DFT results

Q: What does rVV10 give for FeI4Ni (space group P2_1/m)?
A: The formation enthalpy is -0.43 eV per atom.

Task: estimate the SevenNet-0 (machine-learned potential) result for L12 Co3Ta.
Answer: volume 12.1 Å³/atom
When Co3Ta (Pm-3m) is measured, the volume is 12.36 Å³/atom (diffraction).

Task: estimate the r²SCAN+rVV10 result for sodium iron arsenide(100) (space group P4/nmm) (9.8 Å thick film) (remark: doubtful: it includes the strain energy of another functional's geometry).
Answer: specific surface energy 1.27 J/m²

Q: What does PBE give for a neutral Ga vacancy (next to 3 P and 1 Sb) in InGa2PSb2 (space group P3m1) (24-atom cell, from the pure elements) (remark: doubtful)?
A: The energy of formation is 1.43 eV.

Q: What does PBE give for CdI2-type platinum diselenide?
A: The density of states within about 0.2 eV of the Fermi energy is 0.251 states/eV per atom.

Task: estimate the AM05 result for CGe3Si4 (space group P3m1).
Answer: density of states within about 0.4 eV of the Fermi energy 0.122 states/eV per atom

Task: estimate the PBE result for boron on the carbon site in lanthanum nickel carbide (space group Amm2) (site fraction 1/16).
Answer: density of states within about 0.4 eV of the Fermi energy 0.425 states/eV per atom

Task: estimate the PBE result for Pb5S3Te2(11-20) (space group R-3m) (8.6 Å thick film).
Answer: valence band maximum below the vacuum level 4.58 eV

Task: estimate the LDA result for a neutral Ta vacancy (site 2 of 3) in TaSiC2 (space group P3m1) (36-atom cell, from the pure elements).
Answer: energy of formation 4.27 eV

Q: What does HSE06@PBE give for α-lithium gallate(11-20) (8.7 Å thick film)?
A: The valence band maximum below the vacuum level is 7.28 eV.

Task: estimate the PBE result for As2GaIn(010) (space group Cm) (10.4 Å thick film).
Answer: valence band maximum below the vacuum level 4.82 eV

Task: estimate the PET-OMat-S (machine-learned potential) result for the (100) surface of Ga5As4Sb (space group Imm2) (6.1 Å film).
Answer: specific surface energy 0.54 J/m²

Task: estimate the PBEsol result for HfMoN2(11-20) (space group P-6m2) (8.9 Å thick film).
Answer: density of states within about 0.2 eV of the Fermi energy 0.617 states/eV per atom

Q: What does PBE give for CdSnO3 (space group C2/m)?
A: The a-axis lattice constant is 12.15 angstrom, the b lattice parameter is 3.301 angstrom, the length of lattice vector c is 7.551 angstrom, the crystal density is 6.410 g/cc, the avg. NN distance rNN is 2.082 angstrom and the lattice angle β of the conventional cell is 107.3 °.
Experimentally, CdSnO3 (perovskite type, Pnma) has a density of 7.615 g/cm³ (X-ray cell volume).

Q: What does GLLB-SC give for a 2D sheet of copper iodide (space group P4/nmm) (5L)?
A: The average electron effective mass is 0.25 m_0.

Q: What does LDA give for HfO3Sn (space group R-3)?
A: The volume is 16.0 Å³/atom.